Simulation summary

HSE06 hybrid DFT predicts that CsNbS2 (P63/mmc, #194) has a theoretical electronic band gap of 0.6 eV.
r2SCAN+rVV10 gives KNa2Bi (Pnma) a theoretical electronic band gap of 0.3 eV.
r2SCAN meta-GGA gives NaLi5Sb2 (R-3m) a theoretical electronic band gap of 1.1 eV.
HSE06 hybrid DFT gives Rb2ScInO4 (P2/m) a theoretical electronic band gap of 4.4 eV.
HSE06 hybrid DFT predicts that K2PtS2 (Immm, #71) has a theoretical electronic band gap of 2.4 eV.
evGW0 gives SrZn2As2 (P-3m1) a theoretical electronic band gap of 1.3 eV.
r2SCAN+rVV10 gives Rb2AgBiCl6 (Fm-3m, #225) a theoretical electronic band gap of 2.1 eV.
r2SCAN meta-GGA gives Rb2SnF6 (P-3m1, #164) a theoretical electronic band gap of 6.5 eV.
HSE06 hybrid DFT predicts that chalcopyrite AgFeSe2 (I-42d, #122) has a theoretical electronic band gap of 1.7 eV. In experiments on AgFeSe2 (I-42d), the band gap is 0.23 eV (chalcopyrite).
r2SCAN meta-GGA predicts that scheelite-type BaMoO4 (I41/a, #88) has a theoretical electronic band gap of 4.5 eV. In experiments on it, the optical gap is 4.3 eV (scheelite, powder, solid-state synthesis at 900 C, crystallite size 154 nm, UV-Vis absorption).
HSE06 hybrid DFT gives GaSnO(BO3) (Pmc21) a theoretical electronic band gap of 3.8 eV.
r2SCAN meta-GGA gives Tm2AlB6 (Pbam, #55) (remark: 4f levels left out) a theoretical electronic band gap of 0.0 eV.
DFT-LDA predicts that HfO2 (Pmn21, #31) has a theoretical electronic band gap of 3.7 eV. When HfO2 (phase not stated) is measured, the band gap is 6.0 eV (gate oxide).
HSE06 hybrid DFT predicts that Li2LaSiN3 (C2/m, #12) has a theoretical electronic band gap of 2.4 eV.
DD-r2SCANH with spin-orbit coupling gives Li2TaSbO6 (R3, #146) a theoretical electronic band gap of 5.9 eV.
GW (G0W0@HSE06) gives Sb2Te3 (R3m, #160) (start: HSE06) a theoretical electronic band gap of 0.2 eV. In the lab, Sb2Te3 (phase not stated) shows a band gap of 0.3 eV (thermal gap, slowly crystallized samples; zero gap also reported).
DFT (PBEsol) predicts that Li2YCu2As2 (R-3m, #166) has a theoretical electronic band gap of 0.0 eV.
HSE06 hybrid DFT gives Hg2BrF3 (P3m1, #156) a theoretical electronic band gap of 1.3 eV.
DD-r2SCANH gives Na3BP2 (R-3c, #167) a theoretical electronic band gap of 3.1 eV.
DD-r2SCANH with spin-orbit coupling predicts that LiSbO3 (C2/m, #12) has a theoretical electronic band gap of 6.4 eV.
r2SCAN meta-GGA gives TiW2C3 (R3m, #160) a theoretical electronic band gap of 0.0 eV.
GW (G0W0@r2SCAN) predicts that LaAcO2Te (Cmcm) (start: r²SCAN) has a theoretical electronic band gap of 3.6 eV.
r2SCAN+D4 gives POBr9 (P21/m, #11) a theoretical electronic band gap of 1.9 eV.
r2SCAN meta-GGA predicts that Pt2CuB (Cmcm, #63) has a theoretical electronic band gap of 0.0 eV.
r2SCAN+rVV10 predicts that Na5AgTe3 (P3m1, #156) has a theoretical electronic band gap of 1.6 eV.
HSE06 hybrid DFT gives Te3O5F2 (P21, #4) a theoretical electronic band gap of 4.4 eV.
GW (G0W0@r2SCAN) gives RbGeCl3 (R3m, #160) a theoretical electronic band gap of 3.0 eV. Measurements on RbGeCl3 (P21/m) find an optical gap of 3.9 eV (powder, UV-visible absorption edge).
HSE06 hybrid DFT gives BeP2N4 (R-3) a theoretical electronic band gap of 5.5 eV.
HSE06 hybrid DFT gives SrS3 (P-421m, #113) a theoretical electronic band gap of 2.6 eV.
r2SCAN+rVV10 predicts that Li5CuAs2 (Pmmn) has a theoretical electronic band gap of 0.0 eV.
HSE06 hybrid DFT gives IrICl2 (Cmcm) a theoretical electronic band gap of 0.7 eV.
r2SCAN+rVV10 predicts that AgAlSnSe4 (I-4, #82) has a theoretical electronic band gap of 1.6 eV. As measured, AgAlSnSe4 (tetragonal) has a band gap of 1.85 eV.